At the PBE+rVV10L level, HfTiMo₂C₄ [C2/m] (-2% [010] uniaxial strain) shows an electronic density of states near the Fermi level (within about 0.2 eV) of 0.290 states/eV per atom. At the PW91 level, YInN₂ [P3̄m1] (using the YScN₂ cell parameters) shows a theoretical minimum direct band gap of 0.925 eV. According to PBE, ordered Hf₀.₅Ti₀.₅O₂ [P4̄2₁m] (-0.5% [100] uniaxial strain) (remark: doubtful) has a m_e* of 3.54 m_0. As measured, AgCrS2 (R3m) has an ordered moment of 2.66 μB (for Cr, 1.5 K, neutron powder diffraction). At the LAK level, AgCrS2 [R3m] shows a maximum local spin moment of 3.001 Bohr magnetons. At the MACE-MPA-0+D3(BJ) (machine-learned potential) level, trigonal Se (uniaxial [112̄0] strain of +2%, laterally clamped) shows a strain-induced change in total energy of 0.885 meV atom⁻¹ and a uniaxial stress (tension positive) of 0.481 GPa. At the PBE level, CoNiAl2 [P4/mmm] (-3.6% biaxial strain in the (110) plane) (remark: doubtful) shows an electronic density of states near the Fermi level (within about 0.2 eV) of 0.519 states/eV per atom and a strain-induced change in total energy of 6.727 meV atom⁻¹. As measured, Bi2S3 (Pnma) has a = 11.316, b = 3.971, c = 11.178 Å (diffraction, on the paper's own axes) and a density of 6.73 g/cm³. At the r2SCAN+D3(BJ) level, bismuthinite (Bi2S3) [Pnma] shows a lattice parameter a of 11.35 Å, a b lattice parameter of 3.982 Å, a lattice constant c of 11.07 Å, a ρ of 6.824 g/cm^3, a mean nearest-neighbor separation of 2.654 Å and a shortest S–X distance (X in the first shell) of 2.607 Å. At the r2SCAN level, LiPt2Sn [P63/mmc] (remark: doubtful) shows an electronic density of states near the Fermi level (within about 0.2 eV) of 0.359 states/eV per atom. At the SevenNet-0 (machine-learned potential) level, Au₅Ag₆Sn₃ [P3m1] shows an average volume per atom of 20.0 Å³ per atom. At the revPBE+D3 level, a two-dimensional crystal of As₂Se₃ shows a theoretical minimum direct band gap of 0.947 eV. At the optB88-vdW level, a sheet of Al2SeS (+2% biaxial strain in its plane) shows an EA of 4.03 eV. According to PBE, InSc₂AlO₆ [R3] has a m_e* of 0.49 m_0. At the LDA level, FePtNi₂ [P6̄m2] shows an electronic density of states near the Fermi level (within about 0.2 eV) of 1.066 states/eV per atom, an avg. Fermi velocity v_F of 2.947 10⁵ m/s, a spin polarisation in the vicinity of the Fermi level of -57.75 % and a maximum local spin moment of 2.574 Bohr magnetons. According to Stillinger-Weber (force field), Hg₃Zn₃S₅Se [P3m1] (under biaxial strain of -1% in the (0001) plane) has an average volume per atom of 22.5 Å³ per atom. According to PBE, ordered CoGe₀.₂₅Si₀.₇₅ [R3] (-1% [11̄00] uniaxial strain) has a lattice parameter a of 6.293 Å, a lattice constant c of 7.840 Å, a ρ of 7.228 g/cm^3, a mean nearest-neighbor separation of 2.333 Å, a shortest Si–X distance (X in the first shell) of 2.312 Å and a longest Si–X distance (X = first-shell neighbor) of 2.813 Å. According to PET-MAD-S 1.6 (machine-learned potential), Nb₈Ni₂SnSi [P422] (under biaxial strain of +0.75% in the (110) plane) has an average volume per atom of 17.0 Å³ per atom. According to PBEsol, LiAgS [F4̄3m] has an average volume per atom of 17.1 Å³ per atom. As measured, SbO2 (Pna21) has a volume of 12.81 Å³/atom (diffraction). According to PBEsol, SbO₂ [P4₂/mnm] has an average volume per atom of 13.5 Å³ per atom. At the SCAN level, Pb₅C₄Ge [R3m] (remark: doubtful: it includes the strain energy of another functional's geometry) shows a formation energy per atom of 1.31 eV per atom. At the PET-MAD-S 1.6+D3(BJ) (machine-learned potential) level, Ga3PAsSb [Cm] shows a formation energy per atom of -0.36 eV per atom. According to PBE, NiPt₃Pd₂Au₂ [Fmm2] (under biaxial strain of +0.75% in the (010) plane) has a net magnetization of 0.21 μ_B/atom. At the HSE06 level, YScN₂ [P4/mmm] (+2% [110] uniaxial strain) shows a theoretical electronic band gap of 0.94 eV. According to PBEsol, Gd₂CuO₄ [I4/mmm] has a net magnetization of 2.00 μ_B/atom. In the lab, unstrained SnO2 (rutile, P42/mnm) shows a highest zone-centre phonon of 779.2 cm⁻¹ (powder, Raman). According to SevenNet-l3i5+D3(BJ) (machine-learned potential), rutile SnO₂ (-1% [001] uniaxial strain) (remark: without LO-TO splitting) has a maximum zone-center phonon frequency (no LO-TO splitting) of 746 cm^-1. According to CHGNet 0.3.0 (machine-learned potential), HfNbTi₂O₈ [Cmmm] (remark: without LO-TO splitting) has a maximum zone-center phonon frequency (no LO-TO splitting) of 644 cm^-1. According to PBEsol, NaLi₃H₈N₄ [C2] (P = 1.5 GPa) has a lattice parameter a of 7.321 Å, a b lattice parameter of 10.15 Å, a lattice constant c of 4.761 Å, a ρ of 1.360 g/cm^3, a mean nearest-neighbor separation of 1.305 Å and a shortest N–X distance (X in the first shell) of 1.030 Å. At the PBE level, a two-dimensional crystal of SnSSe shows a hole effective mass m_h* harmonically averaged over directions of 0.497 m_0. Measurements on Ru (P63/mmc) find a volume of 13.55 Å³/atom (diffraction). According to PBEsol, fcc Ru has an average volume per atom of 13.6 Å³ per atom. According to mBJ, Sr₂ScTaO₆ [Amm2] (remark: doubtful) has a hole effective mass m_h* harmonically averaged over directions of 1.671 m_0. At the LDA level, ordered Hf₀.₂₅Ti₀.₇₅Si [Pmmm] shows a lattice parameter a of 3.631 Å, a b lattice parameter of 4.234 Å, a lattice constant c of 7.567 Å, a ρ of 6.200 g/cm^3 and a mean nearest-neighbor separation of 2.603 Å. According to PET-OMAD-S (machine-learned potential), Ge7C [P3m1] has an average volume per atom of 19.9 Å³ per atom. According to HSE06@PBE, CaB₂SnO₆ [R3̄] (P = 3 GPa) has a theoretical electronic band gap of 5.99 eV.